First-principles data

When a self-trapped hole (STH) in Rb5LiO2Te in P4/mmm is calculated with r²SCAN+rVV10, the trapping energy is 0.21 eV, the level above valence band is 0.60 eV and the distortion energy is 0.39 eV. When a Si dopant on an Al site in Cu2Al2Te3Se in C2 is calculated with r²SCAN+rVV10 with HSE06 band edges, the emission width at 300 K (hole capture at charge 0) is 0.30 eV. We ran r2SCAN meta-GGA on Ba2Ge (010) in Pnma (Ba2Ge termination above Ba2Ge) and found that its surface energy is 0.52 J/m². In the lab, CeO2 (Fm-3m) shows an ionisation energy of 8.1 eV (film, (100) face, photoelectron spectroscopy). When the (110) facet of ceria (ceric oxide) (a half layer of CeO2 termination above CeO2, from the bulk band edges) is calculated with HSE06 hybrid DFT, the ionization potential is 6.55 eV.